Computed values

crystal, symmetry, case, observed, functional, remark, result
CaRhO6I, P312, on the lattice of BaRhO6I, -, PBEsol, doubtful: two programs disagree under PBEsol, wavenumber of the lowest-lying optical phonon at the Brillouin zone centre (negative if imaginary) -60.06 cm⁻¹
YAuP, "P6̄m2, No. 187", -, -, HISS, -, Debye characteristic temperature from elastic data 296.2 K
CuAu2BiSe4, I-42m, -, -, optB88-vdW, doubtful: it includes the strain energy of another functional's geometry, ΔE_mix vs. I4̄2m Cu₃BiSe₄ and I4̄2m Au₃BiSe₄ 0.584 meV per atom
SrZnO2, Pnma, -, volume = 13.90 Å³/atom (diffraction), PBEsol, -, V/N 14 Å³/atom
K₂CdGeS₄, "C2, No. 5", -, -, PET-OMAD-S+D3(BJ) (machine-learned potential), -, wavenumber of the lowest-lying optical phonon at the Brillouin zone centre (negative if imaginary) 48.45 cm⁻¹
ZnHfN2, R-3m, -, -, GAM, -, c44 5.65 GPa
Sr₂AuN, "R3̄m, No. 166", -, -, r2SCAN, doubtful, conduction-band effective mass 0.24 m0
K₂SrCdBiSb, "I2₁2₁2₁, No. 24", using the K₂CaCdBiSb cell parameters, -, HSE06, -, computed VBM–CBM gap 1.0 eV
GaAl₂BP₄, "P3m1, No. 156", biaxially strained by +1.5% in the (0001) plane, -, PBEsol, -, strain-induced change in total energy 4.856 meV per atom; average in-plane stress (tensile positive) 2.889 GPa
MgYAu₂Cd₂, "P3̄m1, No. 164", biaxially strained by +0.5% in the (0001) plane, -, r2SCAN, -, lattice parameter a 4.749 angstrom; c-axis length 6.537 angstrom; ρ_calc 9.520 g/cm^3; average nearest-neighbor distance 2.879 angstrom; shortest Cd–neighbor distance in the first coordination shell 2.753 angstrom; maximum first-shell Cd–neighbour separation r_max 3.498 angstrom
InGaAl2N3As, Cm, -, -, r2SCAN, -, average N-site bond length (4 nearest neighbors) 2.030 angstrom
InGaSb, "P6₃/mmc, No. 194", -, -, PBEsol, doubtful: the cell and its end members may not have kept one structure, ΔE_mix vs. P63/mmc In₂Sb and P63/mmc Ga₂Sb 4.842 meV per atom
ScHfN, "P6̄m2, No. 187", -, -, LDA, -, D(E) averaged from about 0.2 eV below to about 0.2 eV above E_F 0.367 states/eV per atom
Ga2Al4N3As3, Pmm2, -, -, PET-OMAD-S (machine-learned potential), -, E_f -0.6 eV per atom
InGa₄AlNP₅, "Cm, No. 8", -, -, r2SCAN, -, computed VBM–CBM gap 0.5 eV
HfAuMg₂, "F4̄3m, No. 216", -, -, PBEsol, doubtful, average electron speed at the Fermi level 4.960 10⁵ m/s